Calculated properties

Formula; Symmetry; Case; Functional; Remark; Result; experiment
AgAl; P-6m2; -; PBE+SOC; -; "density of states within about 0.2 eV of the Fermi level 0.239 states/eV per atom; mean Fermi velocity 9.954 10⁵ m/s"; -
Li2V2O3Te3; R3; with the lattice vectors of Li2Nb2O3Te3; PBEsol; -; "density of states within about 0.2 eV of the Fermi level 0.407 states/eV per atom; spin polarisation near the Fermi level 54.23 %"; -
Mn3Fe2Ni5; P4/mmm; -; PBE; -; "lattice constant a 2.976 Å; lattice constant c 13.62 Å; density 7.842 g/cm³; mean distance to the nearest neighbour 2.499 Å; shortest distance from Ni to its first shell of neighbours 2.453 Å; longest distance from Ni to its first shell of neighbours 2.976 Å"; -
CuSe; P4/nmm; +2.4% (001) biaxial strain; PBE+D3(BJ); without LO-TO splitting; top optical phonon 235 cm⁻¹; unstrained CuSe (hexagonal CuSe, P63/mmc): highest zone-centre phonon 262 cm⁻¹ (powder, micro-Raman spectroscopy)
InScN2; P3m1; -; PET-OMat-S (machine-learned potential); -; lowest optical phonon at the zone centre (negative if imaginary) 77.35 cm⁻¹; -
Hf2ZrGeSe8; R3m; -; MACE-MPA-0 (machine-learned potential); without LO-TO splitting; top optical phonon 215 cm⁻¹; -
TlInTe5; I-4; ordered I-4 structure with 100% unlike-atom pairs; PBEsol; -; "lattice constant a 7.981 Å; lattice constant c 7.355 Å; density 6.786 g/cm³; mean distance to the nearest neighbour 2.868 Å"; -
BiTeCl; -; two-dimensional crystal, uniaxially strained by +0.8% along a shortest lattice vector; SCAN; doubtful; electron affinity 4.13 eV; -